iron oxychloride in P2/c / r2SCAN+rVV10 / largest spin moment on one atom 3.868 μB
Co$_{2}$CrGaO$_{6}$ in R3, (0001)-plane biaxial strain: +1.6% / WC / largest spin moment on one atom 2.471 μB
YMn3Al3GaO12 in R-3, spins parallel / PBEsol / largest spin moment on one atom 3.149 μB
monoclinic BaFeSeO6 in C2, up-up-down-down magnetic structure / HSE06 / largest spin moment on one atom 1.894 μB / energy relative to the parallel start 6.609 meV per Fe atom
double perovskite Ba$_{2}$LuRuO$_{6}$, initially in the Fm-3m phase / SOGGA / largest spin moment on one atom 1.835 μB; vs observed: ordered moment = 2.43 μB (for Ru, with the magnetic form factor of Zr⁺, at 5 K, by neutron diffraction, on a powder)
CuAs2O6 in P-1, -2.4% uniaxial strain along [010], other dimensions held / r2SCAN+D3(BJ) / largest spin moment on one atom 0.641 μB / energy relative to the unstrained cell 5.223 meV/atom / uniaxial stress, positive in tension -4.881 GPa
Ba$_{6}$Ni$_{5}$O$_{15}$ in R32 / HSE06 / largest spin moment on one atom 1.700 μB
CaCoF$_{5}$ in Immm / r2SCAN / largest spin moment on one atom 3.219 μB
α-O in C2/m, +1% uniaxial strain along [010] / HSE06+D3 / largest spin moment on one atom 0.831 μB / energy relative to the unstrained cell -0.123 meV/atom / uniaxial stress, positive in tension 0.054 GPa
FePbTeO$_{6}$ in P$\bar{3}$1c / HSE06 / largest spin moment on one atom 1.943 μB
Fe2Pt3Pd2 in C2/m, spins up-up-down / PBEsol / largest spin moment on one atom 3.007 μB / energy relative to the parallel start 154.0 meV per Fe atom / density of states within about 0.4 eV of the Fermi level 1.255 states/eV per atom / spin polarisation near the Fermi level -3.44 %
iron monosilicide in P6$_{3}$/mmc, NiAs-type starting geometry / PBEsol (remark: doubtful) / largest spin moment on one atom 0.343 μB
BaLaNiSbO$_{6}$ in Cm, under an applied pressure of 8 GPa / HSE06 / largest spin moment on one atom 1.727 μB
Ti$_{3}$Au$_{2}$In in P4/mmm, under an applied pressure of 16 GPa / r2SCAN (remark: doubtful) / largest spin moment on one atom 0.724 μB
C4H12Br4FeN in F-43m / LDA / largest spin moment on one atom 3.621 μB
CuCr$_{4}$AlSe$_{8}$ in F$\bar{4}$3m / LDA / largest spin moment on one atom 3.251 μB
Ag$_{2}$MnTeO$_{6}$ in R3 / PBE0-1/3 / largest spin moment on one atom 3.052 μB / median energy of the optical transitions 8.659 eV
NiCO$_{5}$ in P1, spin spiral, turn angle 90° / HSE06 / largest spin moment on one atom 1.616 μB
PbCu$_{3}$O$_{4}$ in Pc / HSE06 / largest spin moment on one atom 0.607 μB
VGa$_{2}$O$_{4}$ in Imma / HSE06 / largest spin moment on one atom 2.637 μB
CrNi3Te4 in R3m, spins 120° spiral / HSE06 / largest spin moment on one atom 2.888 μB
NdSb$_{2}$O$_{4}$Cl in P4/mmm / r2SCAN / largest spin moment on one atom 2.677 μB
Cr$_{2}$Cu$_{2}$SbS$_{6}$ in C2/m, spin spiral, turn angle 120° / HSE06 / largest spin moment on one atom 2.914 μB
CaRuO$_{4}$ in I4$_{1}$/amd / vdW-DF2 / largest spin moment on one atom 0.971 μB